Calculations on Zn3As2O8 [P-1] with PBEsol+U yield a volume of 12.2 Å³ per atom. When Zn3As2O8 (P21/c) is measured, the volume is 13.25 Å³/atom (diffraction).
Calculations on HgZn2Te3 [I-4m2] with DFT-HSE06 yield a volume of 31.0 Å³ per atom.
With PET-OMat-S (machine-learned potential), we obtain for V3Mn2Al2 [R-3m] a volume of 13.0 Å³ per atom.
With PET-OMat-S (machine-learned potential), we obtain for Sc8BiSbTe6 [Fmm2] a volume of 26.3 Å³ per atom.
With PET-OMat-S (machine-learned potential), we obtain for GaAl3AsPSb2 [Cm] a volume of 26.0 Å³ per atom.
With DFT-HSE06, we obtain for CsBC2F8 [P21/m] a volume of 15.7 Å³ per atom. Experimentally, it has a volume of 15.45 Å³/atom (diffraction).
With DFT-PBEsol, we obtain for SrGaSi [P-6m2] a volume of 23.2 Å³ per atom.
Calculations on Mg3Pd2In [P4/mmm] with MACE-MPA-0 (machine-learned potential) yield a volume of 18.4 Å³ per atom.
With DFT-r2SCAN, we obtain for HfNiP [P63/mmc] a volume of 14.3 Å³ per atom.
Calculations on MoNi4 [I4/m] with DFT-PBEsol yield a volume of 11.2 Å³ per atom. In experiments on it, the volume is 11.66 Å³/atom (diffraction).
Calculations on Hf2MoPd [Fm-3m] with r2SCAN+D3(BJ)+SOC yield a volume of 17.6 Å³ per atom.
With DFT-r2SCAN, we obtain for VMoN [P4/nmm] a volume of 11.1 Å³ per atom.
Calculations on NbW4S5Se5 [Cm] with rVV10 yield a volume of 20.2 Å³ per atom.
With DFT-PBEsol, we obtain for Zn5S2SeTe2 [R3m] a volume of 23.2 Å³ per atom.
With DFT-PBEsol, we obtain for AuCu4Ag2In2 [C2/m] a volume of 15.3 Å³ per atom.
Calculations on Ta2V [P4/mmm] with DFT-HSE06 yield a volume of 16.5 Å³ per atom.